Computed values

formula	symmetry	system	method	remark	result	measured
Ca2Mg3Cu	R-3m	-	r2SCAN meta-GGA	-	density of states within about 0.2 eV of the Fermi energy 0.650 states/eV per atom; direction-averaged Drude plasma frequency 5.374 eV; intraband plasma energy for polarisation parallel to the basal plane 5.413 eV; c-axis unscreened plasma energy 5.297 eV; ρ_0λ averaged over transport directions 13.44 10⁻¹⁶ Ω m²; ab-plane ρ × λ 13.07 10⁻¹⁶ Ω m²	-
CdMgSn	P4/nmm	-	optB86b-vdW	doubtful: it includes the strain energy of another functional's geometry	enthalpy of formation -0.08 eV/atom	-
MgZrGa2	P4/mmm	-	HSE06 hybrid DFT	-	density of states within about 0.2 eV of the Fermi energy 0.232 states/eV per atom; ⟨v_F⟩ 9.393 10⁵ m/s	-
SrTe	P63/mmc	-	optB88-vdW	-	cell volume per atom 37.9 Å³/atom	-
SnGe3C2	Cm	at 4 GPa	r2SCAN meta-GGA	doubtful	density of states within about 0.2 eV of the Fermi energy 0.252 states/eV per atom	-
Ba4AsSe2F	P2/m	-	PET-MAD-S 1.6+D3(BJ) (machine-learned potential)	-	polycrystalline shear modulus in the Voigt-Reuss-Hill approximation 21.24 GPa; aggregate Young's modulus Y (VRH) 52.91 GPa; Poisson's ratio from the Hill-averaged bulk and shear moduli 0.246; longitudinal sound velocity v_l (polycrystalline) 3.587 km s⁻¹; polycrystalline transverse sound velocity 2.082 km s⁻¹; elastic Debye temperature θ_D 212.4 K	-
NaAlSe2	R3m	-	DFT (PBEsol)	-	cell volume per atom 21.0 Å³/atom	NaAlSe2 (C2/c): volume 24.88 Å³/atom (diffraction)
NiPt5Fe2	I4/mmm	-	r2SCAN+rVV10	-	cell volume per atom 14.0 Å³/atom	-
Mg2Cd5Te7	R3m	-	MACE-MPA-0+D3(BJ) (machine-learned potential)	-	C44 9.22 GPa; Poisson's ratio from the Hill-averaged bulk and shear moduli 0.371; longitudinal sound velocity v_l (polycrystalline) 3.206 km s⁻¹; polycrystalline transverse sound velocity 1.450 km s⁻¹; elastic Debye temperature θ_D 149.5 K	-
SrZnO2	Pnma	-	DFT (PBEsol)	-	cell volume per atom 13.5 Å³/atom	volume 13.90 Å³/atom (diffraction)
Sc3CoIn2	P4/mmm	+2.4% biaxial strain in the (110) plane	DFT (PBEsol)	-	cell volume per atom 19.8 Å³/atom	-
In3N2P	P3m1	+2% uniaxial strain along [11-20]	mBEEF	-	density of states within about 0.4 eV of the Fermi energy 0.062 states/eV per atom	-